PBE run on TiAl4 [C2/m, no. 12], (100) surface, film thickness 7.2 Å finished: DOS near EF (about ±0.2 eV) = 0.737 states/eV per atom
PBEsol run on MoMn [Cmmm, no. 65] finished: magnetic moment = 0.65 μB per atom
PBEsol run on Os4Cd3Si3 [C2/m, no. 12] finished: V/N = 14.9 Å³ per atom
MACE-MPA-0 (machine-learned potential) run on Na3AgO2 [R-3c, no. 167] finished: V/N = 16.3 Å³ per atom [lab value: Na3AgO2 (Ibam): volume = 14.74 Å³/atom (diffraction)]
PBE+D3(BJ) run on ZrSnSe4 [P-3m1, no. 164], Bi(Sn), on 1 of 4 sublattice sites finished: ΔE_sub = 0.97 eV
BLYP run on TiGeSi [Fdd2], (100) surface, 6.1 Å film (remark: doubtful: it includes the strain energy of another functional's geometry) finished: E_surf = 1.09 J/m2
PBE run on hexagonal perovskite NaBa3Ru2O9 (remark: not the ground state) finished: highest spin magnetic moment among all atomic sites = 1.128 Bohr magnetons
PBE run on wurtzite CdTe [P63mc], (10-10) surface, 4.0 Å film finished: ionization energy = 5.38 eV [lab value: CdTe (F-43m): ionisation energy = 5.8 eV]